First-principles data

| compound | symmetry | system | functional | remark | result | lab value |
|---|---|---|---|---|---|---|
| cubic perovskite BZO | - | - | LAK | - | C33 304 GPa; C44 91.8 GPa; C66 91.8 GPa | - |
| CsSbS2 | No. 14 | - | PBE | - | formation energy from the elements -0.7 eV/atom | - |
| LiSrBO3 | P21/c | on the r2SCAN structure | G0W0@r²SCAN | - | calculated lowest direct bandgap 7.80 eV | - |
| Ba5In4Te4S7 | No. 44 | - | optB88-vdW | - | formation energy from the elements -1.4 eV/atom | - |
| europium diselenide | No. 140 | - | r²SCAN+rVV10 | - | spin moment per Eu atom 6.79 μ_B | - |
| rock salt rubidium hydride | - | - | r2SCAN | - | lattice parameter a 6.008 Å | a = 6.05 Å (rock salt) |
| Ba3Bi2TeO9 | No. 165 | - | HSE06+D3 | - | lattice parameter a 6.151 Å; length of lattice vector c 14.577 Å | a = 6.183, c = 14.864 Å (diffraction) |
| praseodymium hexaboride | No. 221 | - | rVV10 | - | V/N 10 Å³ per atom | volume 10.00 Å³/atom (diffraction) |
| lithium hydroxide | No. 129 | - | r²SCAN+D4 | - | lattice parameter a 3.501 Å; length of lattice vector c 4.206 Å | a = 3.549, c = 4.334 Å (tetragonal, single crystal, single-crystal neutron diffraction) |
| Y-124 (Y124) | - | - | BEEF-vdW | - | shear modulus of a randomly oriented polycrystal 35.0 GPa; polycrystalline Young's modulus E 93.4 GPa; polycrystalline Poisson's ratio ν 0.335; C11 221 GPa; C12 65.3 GPa; C13 94.6 GPa | - |
| Ag2In2GeSe6 | Cc | on the r2SCAN+rVV10 structure | LC-ωPBE | - | calculated band gap 5.9 eV | optical gap 1.55 eV (single crystal, 300 K, at fixed absorption level 300 cm-1, optical transmission) |
| erbium monosilicide | No. 63 | - | PET-OMat (a learned potential that was trained on PBE), at its own relaxed structure and not DFT's | - | formation energy from the elements -0.8 eV/atom | - |
| bismuth selenoiodide | No. 62 | - | B3LYP | it relaxed far from the starting structure | calculated band gap 2.6 eV | band gap 1.29 eV (powder, diffuse reflectance) |
| wurtzite aluminum nitride | - | - | revPBE | the highest of several in any direction | Γ-point LO phonon wavenumber 872 cm-1 | zone-centre LO phonon 910 cm⁻¹ (wurtzite, E1, Raman scattering) |
| alunite (KAl3(SO4)2(OH)6) | - | - | r²SCAN+rVV10, Reuss's bound, as under hydrostatic pressure | - | bulk elastic modulus 63 GPa | - |
| potassium dimolybdate | No. 2 | - | RPBE | it relaxed far from the starting structure | total (electronic + ionic) dielectric constant 11 | static permittivity 7.5 (triclinic, ceramic, at microwave frequency) |
| rock-salt SrSe | Fm-3m | - | SCAN | - | bulk elastic modulus 48 GPa | bulk modulus 45 GPa |
| Sr2Bi2O5 | No. 62 | - | rVV10 | - | lattice parameter a 14.464 Å; lattice parameter b 6.248 Å; length of lattice vector c 7.699 Å | a = 14.293, b = 6.172, c = 7.651 Å (XRD, on the paper's own axes) |
| rubidium tetrachlorocuprate | No. 64 | - | revPBE+D3 | - | calculated lowest direct bandgap 0.35 eV | - |
| niobium pentabromide | No. 2 | - | r²SCAN+rVV10 | - | V/N 31 Å³ per atom | volume 30.28 Å³/atom (215 K, diffraction) |
| red bronze KMo3O9 | - | - | r2SCAN | - | formation energy from the elements -2.1 eV/atom | - |
| CdI2-type cobalt dibromide | - | - | rVV10 | - | bulk elastic modulus 27 GPa | bulk modulus 24.9 GPa |
| NaCl-type ytterbium monoselenide | - | - | MS2 | - | V/N 24 Å³ per atom | volume 26.09 Å³/atom (diffraction) |
| α-zirconium | - | - | r²SCAN+D3 | - | V/N 23 Å³ per atom | volume 23.28 Å³/atom (diffraction) |
| dolerophanite (copper oxysulfate) | - | - | PBE0 | - | lattice parameter a 9.441 Å; lattice parameter b 6.348 Å; length of lattice vector c 7.787 Å; β 123.39 deg | a = 9.355, b = 6.312, c = 7.628 Å (monoclinic dolerophanite, C2/m setting, x-ray diffraction, on the paper's own axes) |
| spinel ZnGa2O4 | Fd-3m | - | PBE0 | - | formation energy from the elements -1.9 eV/atom | - |
| thallium vanadium sulfide | No. 217 | - | r²SCANh | - | calculated lowest direct bandgap 2.81 eV | band gap 1.8 eV |
| yellow-phase cesium tin triiodide | - | - | PBE | - | calculated lowest direct bandgap 2.17 eV | - |
| Cs2AgF4 | No. 64 | - | HSE06 | - | spin moment per Ag atom 0.60 μ_B | - |
| HfB2O5 | No. 14 | - | PBE0 | - | bulk elastic modulus 241 GPa | bulk modulus 223 GPa (single crystal, synchrotron single-crystal X-ray diffraction in a diamond anvil cell) |
| rock salt cesium hydride | No. 225 | - | r²SCANh | - | C33 24.7 GPa; C44 4.7 GPa; C66 4.7 GPa | - |
| Na3Sn2ClF6 | R-3c | - | optB88-vdW | - | formation energy from the elements -2.6 eV/atom | - |